DFT results

| Compound | Symmetry | Case | Theory | Remark | Result | experiment |
|---|---|---|---|---|---|---|
| α-O | C2/m | started as C2/m | rVV10 | - | K0 5 GPa | bulk modulus = 3.6 GPa (at 8 K, from the isothermal compressibility) |
| SrCd2As2 | P-3m1 | -0.8% uniaxial strain along [0001] | r2SCAN meta-GGA | - | E_strained − E_unstrained 0.529 meV/atom; uniaxial tensile stress (negative in compression) -0.614 GPa | - |
| CsRbK2Ca4P4 | No. 107 | - | SevenNet-l3i5 (machine-learned potential) | - | enthalpy of formation -0.79 eV per atom | - |
| Ni7AuIn4 | No. 187 | - | r2SCAN meta-GGA | - | enthalpy of formation 0.02 eV per atom | - |
| SrCaO2 | P-3m1 | - | r²SCAN+rVV10 | doubtful: it includes the strain energy of another functional's geometry | enthalpy of formation -3.05 eV per atom | - |
| RbCdInCl6 | P312 | - | DFT (PBEsol) | - | static εr 6.5 | - |
| CoRh2Se4 | No. 12 | +3.6% shear strain between [001] and [010] | DFT (PBEsol) | - | total magnetic moment per atom 0.10 μB per atom | - |
| LaBi | P4/mmm | at 3 GPa | SCAN | doubtful | average vF 3.902 10⁵ m/s | - |
| ordered Ti2Al0.5Ga0.5 | No. 65 | - | DFT (PBEsol) | - | average DOS within approximately ±0.2 eV of the Fermi level 0.657 states/eV per atom | - |
| Hg2Sn2STe3 | No. 47 | - | AM05 | - | average DOS within approximately ±0.2 eV of the Fermi level 0.379 states/eV per atom | - |
| Li3UO4 | No. 139 | - | r²SCAN+SOC | - | total magnetic moment per atom 0.12 μB per atom | - |
| Cd2HfTiO6 | R3 | +3% uniaxial strain along [0001] | HSE06+BSE | - | refractive index at 589 nm including excitonic effects 2.308 | - |
| BaSrPt2Sn6 | No. 38 | - | TM | doubtful | average DOS within approximately ±0.2 eV of the Fermi level 0.412 states/eV per atom | - |
| Co9ZnGa2 | P4/mmm | -4.5% biaxial strain in the (001) plane, other dimensions held | DFT (PBEsol) | - | average DOS within approximately ±0.4 eV of the Fermi level 1.438 states/eV per atom; spin polarisation near the Fermi level -57.93 %; largest single-site spin moment (m_max) 1.424 μB; average in-plane stress (tensile positive) -24.98 GPa | - |
| Au2Al2GeO6 | No. 12 | - | DFT (PBEsol) | - | enthalpy of formation -1.81 eV per atom | - |
| CsScTe2 | No. 194 | - | r2SCAN meta-GGA | - | K0 32 GPa | - |
| U2Zr | P6/mmm | - | DFT (PBEsol) | - | c13 52.11 GPa; c33 242.0 GPa; c44 95.90 GPa; νH 0.223; longitudinal wave speed cL in a polycrystal 3.829 km/s; polycrystalline shear wave velocity 2.286 km/s | - |
| Zr2N2Te | No. 71 | - | SCAN | doubtful: it includes the strain energy of another functional's geometry | structural energy difference relative to the P63/mmc form 24.74 meV/atom | - |
| ordered Sn1.5Si2.5C3 | No. 160 | - | PET-MAD-S 1.6 (machine-learned potential) | - | enthalpy of formation 0.78 eV per atom | - |
| ZrPd3Ge4 | Pm | - | DFT (PBEsol) | - | average DOS within approximately ±0.2 eV of the Fermi level 0.560 states/eV per atom | - |
| Cs2FeF6 | No. 164 | spins ferromagnetic | HSE12s | - | total magnetic moment per atom 0.44 μB per atom | - |
| Li2SnGeTe4 | No. 8 | - | SevenNet-0 (machine-learned potential) | - | cell volume per atom 30.2 Å³/atom | - |
| BaSrAl4O8 | No. 162 | - | SG4 | - | average electron effective mass 0.39 mₑ | - |
| MnRhPdGa | No. 216 | - | DFT (PBEsol) | - | min. optical phonon freq. at Γ (imag. as negative) 155.1 cm-1 | - |